Simulation summary

Task: estimate the DFT (r2SCAN) result for Sr2Fe3As4 [Ccce].
Answer: max. atomic moment 2.88 μB, μ_0M_s 0.15 T, abs((N_↑ − N_↓)/(N_↑ + N_↓)) at EF 24 % and magnetic energy difference ΔE = E_other − EFM (lowest-energy other order) -233.3 meV per magnetic atom

Q: What does DFT (r2SCAN) give for KUO3 [Pm-3m]?
A: The max. atomic moment is 0.92 μB, the μ_0M_s is 0.00 T and the magnetic energy difference ΔE = E_other − EFM (lowest-energy other order) is -15.1 meV per magnetic atom.
Measurements on it find an ordered moment of 0.2 μB (for U, low-temperature neutron powder diffraction).

Task: estimate the DFT (r2SCAN) result for antiperovskite Mn3ZnN [Pm-3m].
Answer: max. atomic moment 3.02 μB, μ_0M_s 0.00 T, abs((N_↑ − N_↓)/(N_↑ + N_↓)) at EF 0.0 % and magnetic energy difference ΔE = E_other − EFM (lowest-energy other order) -23 meV per magnetic atom
In the lab, Mn3ZnN (Pm-3m) shows an ordered moment of 1 μB (cubic, for Mn, 4.2 K, Mn II site).

Task: estimate the DFT (PBE) result for V2FeB7 [R-3m].
Answer: max. atomic moment 1.41 μB, μ_0M_s 0.00 T, abs((N_↑ − N_↓)/(N_↑ + N_↓)) at EF 0.0 % and magnetic energy difference ΔE = E_other − EFM (lowest-energy other order) -15 meV per magnetic atom

Q: What does DFT (r2SCAN) give for Tl4NpO5 [I4/m]?
A: The max. atomic moment is 1.01 μB, the μ_0M_s is 0.00 T and the magnetic energy difference ΔE = E_other − EFM (lowest-energy other order) is -4 meV per magnetic atom.

Q: What does DFT (r2SCAN) give for KNiO3 [P6_3/mmc]?
A: The max. atomic moment is 0.24 μB, the μ_0M_s is 0.17 T, the abs((N_↑ − N_↓)/(N_↑ + N_↓)) at EF is 100 % and the magnetic energy difference ΔE = E_other − EFM (lowest-energy other order) is 7 meV per magnetic atom.

Task: estimate the r2SCAN+rVV10 result for Ca3Fe2Ir2O12 [P1].
Answer: max. atomic moment 3.65 μB, μ_0M_s 0.21 T and magnetic energy difference ΔE = E_other − EFM (lowest-energy other order) 15 meV per magnetic atom

Task: estimate the DFT (r2SCAN) result for Na2CoFe2O5 [P21].
Answer: max. atomic moment 3.52 μB and magnetic energy difference ΔE = E_other − EFM (lowest-energy other order) -279 meV per magnetic atom

Q: What does DFT (r2SCAN) give for caesium hexafluoromanganate(IV) [Fm-3m]?
A: The max. atomic moment is 2.44 μB, the μ_0M_s is 0.20 T and the magnetic energy difference ΔE = E_other − EFM (lowest-energy other order) is 0.0 meV per magnetic atom.

Q: What does DFT (r2SCAN) give for LuNi4BeSb [F-43m]?
A: The max. atomic moment is 0.23 μB, the μ_0M_s is 0.08 T, the abs((N_↑ − N_↓)/(N_↑ + N_↓)) at EF is 76 % and the magnetic energy difference ΔE = E_other − EFM (lowest-energy other order) is 5.9 meV per magnetic atom.

Task: estimate the DFT (r2SCAN) result for Sr2CrSbO6 [R-3].
Answer: max. atomic moment 2.41 μB, μ_0M_s 0.00 T and magnetic energy difference ΔE = E_other − EFM (lowest-energy other order) -0.4 meV per magnetic atom
Experiment gives Sr2CrSbO6 (P-1) an ordered moment of 2.368 μB (for Cr, 2 K, neutron powder diffraction).

Q: What does DFT (r2SCAN) give for Sr2CuNiO4 [P4/mmm]?
A: The max. atomic moment is 0.51 μB and the μ_0M_s is 0.00 T.